Calculated properties

[PBE] thortveitite (Sc2Si2O7) [C2/m]: volume = 11.8 Å³/atom; vs experiment: volume = 11.47 Å³/atom (diffraction)
[Tersoff (force field)] GeSi5 [Imm2], uniaxial ε_[001] = +3%, ε_⊥ = 0: strain-induced change in total energy = 7.915 meV atom⁻¹, axial stress under uniaxial loading (tensile positive) = 4.081 GPa
[Stillinger-Weber (force field)] HgZnSe2 [P63mc]: volume = 25.3 Å³/atom
[PBEsol] alpha-B [R-3m], -0.8% biaxial strain in the (10-10) plane: volume = 7.1 Å³/atom; vs experiment: unstrained B (R-3m): volume = 7.32 Å³/atom (diffraction)
[PBE] Al2AsP [P-4m2], uniaxial ε_[110] = -1.5%, ε_⊥ = 0: mean nearest-neighbour (NN) spacing = 2.406 Å, d_min(Al–first shell) = 2.391 Å, longest Al–X distance (X = first-shell neighbor) = 2.450 Å
[r²SCAN+rVV10] SrSnBr4 [P4/nmm], at 3 GPa: volumetric change = -9.946 %
[TASK] Ga2Al2P3As [Cm], +0.5% uniaxial strain along [001]: calculated lowest direct band-gap energy E_dir = 2.197 eV
[r²SCAN+SOC] Sn3AgAu [C2]: DOS within ~0.2 eV of E_F = 0.353 states/eV per atom
[PET-MAD-S 1.6 (machine-learned potential)] AlGa2In3N6 [Cm] (remark: without LO-TO splitting): highest optical phonon frequency at Γ = 712 cm-1
[PBE] rhombohedral KNbO3 [R3m]: ΔH_f = -2.55 eV per atom; vs experiment: KNbO3 (orthorhombic perovskite, Amm2): formation enthalpy = -1336 kJ/mol (powder, 298 K, oxide melt solution calorimetry with thermochemical cycle)
[MS2] AlMn3 [Fm-3m] (remark: not the ground state): calculated energy band gap = 0.00 eV
[PBE] Hg2SeTe [R3m] (remark: doubtful): elastic stiffness c44 = 11.19 GPa, Poisson's ratio ν_H in the Hill approximation = 0.352, longitudinal acoustic velocity (polycrystalline average) = 2.685 km/s, transverse sound velocity v_t of the polycrystalline aggregate = 1.283 km/s, Debye temperature Θ_D from the average sound velocity = 133.0 K